Calculated properties

PBEsol, Reuss's bound at 300 K, on the crystal relaxed again in that predicts that B2 CsI has a bulk elastic modulus of 10 GPa. Experiment gives CsI (Pm-3m) a bulk modulus of 11.9 GPa (B2 (CsCl-type)). r²SCAN gives fcc Pd a bulk elastic modulus of 184 GPa. When Pd (Fm-3m) is measured, the bulk modulus is 189 GPa (isothermal). r²SCAN predicts that NbSe₃ (P2₁/m, no. 11) has a bulk elastic modulus of 32 GPa. revTPSS gives CTGS (Ca₃Ga₃TaSi₂O₁₄) a bulk elastic modulus of 106 GPa. r2SCAN+rVV10 gives MnAl₂O₄ spinel a bulk elastic modulus of 203 GPa. When it is measured, the bulk modulus is 200 GPa (single crystal, Brillouin scattering). SCAN, Reuss's bound, as under hydrostatic pressure predicts that monoclinic ZrO₂ has a bulk elastic modulus of 174 GPa. In the lab, it shows a bulk modulus of 210 GPa (ZrO2 type, 7-coordinated). LDA predicts that ceria (CeO₂) has a bulk elastic modulus of 206 GPa. In the lab, it shows a bulk modulus of 204 GPa (fluorite, 300 K). PBE0, Reuss's bound, as under hydrostatic pressure gives BaMgF₄ (Cmc2₁, no. 36) a bulk elastic modulus of 58 GPa. As measured, it has a bulk modulus of 60.65 GPa (orthorhombic, 293 K, adiabatic, Hill average of single-crystal constants, ultrasonic pulse). vdW-DF-cx, under hydrostatic pressure predicts that ilmenite (FeTiO₃) has a bulk elastic modulus of 199 GPa. Experimentally, FeTiO3 (R-3) has a bulk modulus of 170 GPa (ilmenite). PBE+D3, Reuss's bound, as under hydrostatic pressure predicts that smithsonite (ZnCO₃) has a bulk elastic modulus of 119 GPa. When it is measured, the bulk modulus is 124 GPa (compression equation of state). optB86b-vdW gives CaZn₂ (Imma, no. 74) a bulk elastic modulus of 49 GPa. PBEsol predicts that Re₂C (P6₃/mmc, no. 194) has a bulk elastic modulus of 430 GPa. As measured, it has a bulk modulus of 375 GPa (single crystal, single-crystal XRD under compression).